DFT results

PBE run on cubic SrTiO₃, -0.75% biaxial strain in the (111) plane finished: theoretical band gap Eg = 1.92 eV [experiment: unstrained SrTiO3 (Pm-3m): band gap = 3.1 eV (powder, diffuse reflectance)]
LDA run on Mg4 O7 Zn3 (Cm), +3% uniaxial strain along [001] finished: theoretical band gap Eg = 2.50 eV
PBEsol run on zinc-blende BP (F-43m), +3% biaxial strain in the (001) plane finished: theoretical band gap Eg = 0.54 eV [experiment: unstrained BP (F-43m): band gap = 2.1 eV]
HSE06+D3(BJ)-ATM run on O4 Ta1 Y1 (P-4m2) finished: theoretical band gap Eg = 3.98 eV [experiment: O4 Ta1 Y1 (phase not stated): optical gap = 5.1 eV (absorbance spectrum)]
HSE06@PBE run on Ag6 Au1 In1 S4 (R-3) finished: theoretical band gap Eg = 1.19 eV
GLLB-SC run on Na2SiO3 (Cmc21), +2.4% biaxial strain in the (010) plane, other dimensions held finished: theoretical band gap Eg = 7.79 eV
PBE run on HfSi3O8 (C2), -1.6% uniaxial strain along [001] finished: theoretical band gap Eg = 5.15 eV
WC run on Co2NiCu2 (P3m1) (remark: doubtful) finished: theoretical band gap Eg = 0.00 eV